| compound | symmetry | case | expt. | theory | remark | result |
|---|---|---|---|---|---|---|
| barium metatitanate (BaTiO<sub>3</sub>) | No. 221 | - | band gap 3.41 eV (thermal gap from high-temperature equilibrium conductivity (above 600 C), conductivity minimum vs PO2) | PBE0 | - | calculated widest gap near the Fermi level 4.052 eV; calculated gap between filled and empty levels 4.052 eV |
| ordered GaSe<sub>0.5</sub>S<sub>0.5</sub> | No. 187 | - | - | PBE+D3(BJ) | - | calculated widest gap near the Fermi level 0.981 eV; calculated gap between filled and empty levels 0.981 eV |
| magnesium beryllium arsenide MgBe<sub>2</sub>As<sub>2</sub> | No. 164 | neutral Be<sub>Mg</sub>, periodic cell with 45 atoms | - | HSE06@PBE | - | calculated widest gap near the Fermi level 0.950 eV; calculated gap between filled and empty levels 0.950 eV |
| monoclinic yttrium sesquioxide | - | N<sub>O</sub> (site 5 of 5), sublattice concentration 1/18 | undoped Y2O3 (cubic, Ia-3): band gap 5.6 eV | HSEsol | - | calculated widest gap near the Fermi level 2.752 eV; calculated gap between filled and empty levels 1.932 eV; net spin moment of the cell 1 μB; largest spin moment on one atom 0.737 μB |
| O8 Si1 Zr3 | No. 215 | - | - | HSE06@PBE | - | calculated widest gap near the Fermi level 6.005 eV; calculated gap between filled and empty levels 6.005 eV |
| KLuF4 | R-3m | neutral Lu monovacancy, 24-atom cell | - | HSE06@PBE | - | calculated widest gap near the Fermi level 4.852 eV; calculated gap between filled and empty levels 3.577 eV; net spin moment of the cell 1 μB; largest spin moment on one atom 0.417 μB |
| Mo3 S1 Se7 W1 | No. 156 | neutral S<sub>Se</sub> (site 2 of 7), periodic cell with 36 atoms | - | DFT-PBE | - | calculated widest gap near the Fermi level 0.598 eV; calculated gap between filled and empty levels 0.598 eV |
| In3GaP4 | P3m1 | neutral P vacancy (site 3 of 8), 48-atom cell | In0.75Ga0.25P (P63mc): band gap 1.6 eV (nanostructure, 10 K, photoluminescence assigned to band-to-band emission) | DFT-HSE06 | doubtful: a missing or small moment may come from starting with too little spin, or none | calculated widest gap near the Fermi level 0.719 eV; calculated gap between filled and empty levels 0.000 eV; net spin moment of the cell 0.000 μB; largest spin moment on one atom 0.000 μB |
| ZrOS | P213 | - | - | DFT (LDA) | - | calculated widest gap near the Fermi level 2.294 eV; calculated gap between filled and empty levels 2.294 eV |
| boron subarsenide (B<sub>6</sub>As) | No. 166 | C<sub>B</sub> (next to 1 As and 5 B), C doping level: 8.33% | undoped B6As (R-3m): band gap 3.47 eV | DFT-PBE | - | calculated widest gap near the Fermi level 2.458 eV; calculated gap between filled and empty levels 0.000 eV |
| Hf2ZrS4Se2 | C2/m | neutral Se-on-Hf antisite, 27-atom cell | - | rev-vdW-DF2 | - | calculated widest gap near the Fermi level 0.968 eV; calculated gap between filled and empty levels 0.968 eV |
| monoclinic InGaAl2N4 | Cm | - | - | DFT-PBEsol | - | calculated widest gap near the Fermi level 1.743 eV; calculated gap between filled and empty levels 1.743 eV |
| sodium tantalum niobium oxide Na<sub>2</sub>TaNbO<sub>6</sub> | No. 146 | - | - | DFT-HSE06 | - | calculated widest gap near the Fermi level 4.162 eV; calculated gap between filled and empty levels 4.162 eV |
| cesium phosphide Cs<sub>2</sub>P<sub>3</sub> | No. 69 | Sr<sub>Cs</sub> (10-fold site), Sr doping level: 25% | - | PBEsol+D3(BJ) | doubtful: the moment doesn't fit the electron count, so bands are partly filled on this k-mesh | calculated widest gap near the Fermi level 0.492 eV; calculated gap between filled and empty levels 0.000 eV |
| YNbO4 | P2/c | Mo substituting for Nb, 1 in 4 | undoped YNbO4 (C2/c): band gap 4.1 eV (powder, absorption edge and luminescence excitation) | mBJ | - | calculated widest gap near the Fermi level 1.973 eV; calculated gap between filled and empty levels 1.298 eV |
| ordered AlP<sub>0.25</sub>As<sub>0.75</sub> | No. 160 | - | - | DFT-PBEsol | - | calculated widest gap near the Fermi level 1.262 eV; calculated gap between filled and empty levels 1.262 eV |